SCAN run on LuTe [P-6m2] finished: volume = 27 Å³/atom [expt.: LuTe (Fm-3m): volume 26.48 Å³/atom (diffraction)]
r2SCAN run on MgRh6Pd [C2/m] finished: density of states within about 0.2 eV of the Fermi level = 1.113 states/eV per atom
PBEsol run on cubic inverse perovskite Ca3GeO finished: longitudinal speed of sound in a polycrystal = 6.285 km/s, transverse speed of sound in a polycrystal = 3.955 km/s, elastic Debye temperature = 473.4 K
HISS run on PdZn [Pmmn] finished: density of states within about 0.2 eV of the Fermi level = 0.223 states/eV per atom, mean Fermi velocity = 11.74 10⁵ m/s
PBEsol run on SnGe5SeTe5 [Cm, #8], [001] axis strained uniaxially by -1.5% finished: volume = 26 Å³/atom
PBEsol run on Rh2Ag [P-3m1, #164] finished: density of states within about 0.2 eV of the Fermi level = 1.176 states/eV per atom, mean Fermi velocity = 3.656 10⁵ m/s
r2SCAN run on La3NbSb5 [P63/mcm, #193] (remark: doubtful) finished: density of states within about 0.4 eV of the Fermi level = 0.553 states/eV per atom
MS-PBEl run on ZrTi3C2Se2 [P3m1, #156] finished: formation energy = -1.1 eV/atom